formula & space group & system & expt. & functional & remark & enthalpy of formation [eV atom⁻¹] \\
\hline
Ga3Al2PAs4 & R3m & - & - & DFT (PBE) & - & -0.4 \\
Ge4SeS3 & - & sheet & - & DFT-LDA & - & -0.2 \\
ZnLi$_2$Ge$_2$O$_6$ & P2, #3 & - & - & DFT (PBE) & - & -1.8 \\
Co$_2$CaO$_4$ & Cmcm, #63 & - & - & r2SCAN+rVV10 & - & -1.9 \\
SnGe$_2$O$_6$ & C2/c, #15 & - & - & DFT (PBEsol) & - & -1.7 \\
ordered Cd$_{0.5}$Hg$_{0.5}$S$_{0.5}$Te$_{0.5}$ & R3m, #160 & - & - & PBE+D3 & doubtful: it includes the strain energy of another functional's geometry & -0.3 \\
Heusler Co2MnGa & Fm-3m & - & formation enthalpy -120 kJ/mol (powder, 298 K, high-temperature direct synthesis calorimetry) & DFT (PBE) & - & -0.2 \\
Pd$_3$NiIr$_4$Ge$_3$Si$_5$ & Pm, #6 & - & - & DFT (PBE) & doubtful: it includes the strain energy of another functional's geometry & -0.5 \\
ordered Mg$_{0.5}$Zn$_{0.5}$H$_2$O$_2$ & P2/m, #10 & two-dimensional crystal, 1 layer & - & MACE-MPA-0+D3(BJ) (machine-learned potential) & - & -1.6 \\
ordered W$_{0.5}$Mo$_{0.5}$S$_2$ & Pmma, #51 & - & - & DFT (PBE) & doubtful: it includes the strain energy of another functional's geometry & -0.8 \\
Sn$_4$Pd & Ccce, #68 & - & formation enthalpy -135 kJ/mol & DFT (PBEsol) & - & -0.3 \\
Al$_5$Ga & C2/m, #12 & - & - & PBE+rVV10L & doubtful: it includes the strain energy of another functional's geometry & 0.0 \\
HfTe$_2$ & P6$_3$mc, #186 & two-dimensional crystal, 1 layer & - & vdW-DF-C09 & doubtful: it includes the strain energy of another functional's geometry & -0.7 \\
ordered Hf$_{0.5}$Ti$_{0.5}$TaSi$_4$ & Cm, #8 & - & - & DFT (PBEsol) & - & -0.5 \\
Ga$_2$InAl$_3$As$_6$ & P1, #1 & - & - & PET-OMat-S (machine-learned potential) & - & -0.4 \\
NbSTe & R3m, #160 & two-dimensional crystal, 1 layer & - & PBE+D3(BJ) & - & -0.6 \\
ordered W$_{0.5}$Mo$_{0.5}$O$_3$ & Pm, #6 & two-dimensional crystal, 1 layer & - & r2SCAN meta-GGA & doubtful: it includes the strain energy of another functional's geometry & -2.1 \\
tetragonal WSi$_2$ & I4/mmm, #139 & - & formation enthalpy -0.317 eV/atom & DFT (PBEsol) & - & -0.4 \\
SrLaI4 & C2/c & - & - & DFT (PBE) & - & -1.7 \\
MnLiAs & P4/nmm, #129 & - & - & DFT (PBEsol) & not the ground state & -0.3 \\
PbAg$_2$GeS$_4$ & Aem2, #39 & - & PbAg2GeS4 (phase not stated): formation enthalpy -303.6 kJ/mol (298 K, saturated solid solution based on the compound, extrapolated from 240-290 C, EMF) & DFT-LDA & doubtful: it includes the strain energy of another functional's geometry & -0.2 \\
MgCdZnO3 & P3m1 & - & - & DFT (PBE) & - & -1.6 \\
FeHfGe & P$\bar{6}$2m, #189 & - & - & MS2 & doubtful: it includes the strain energy of another functional's geometry & -0.5 \\
rutile TiO$_2$ & P4$_2$/mnm, #136 & - & formation enthalpy -945 kJ/mol, or -3.26 eV/atom (rutile, 298.15 K) & MACE-MPA-0+D3(BJ) (machine-learned potential) & - & -3.2 \\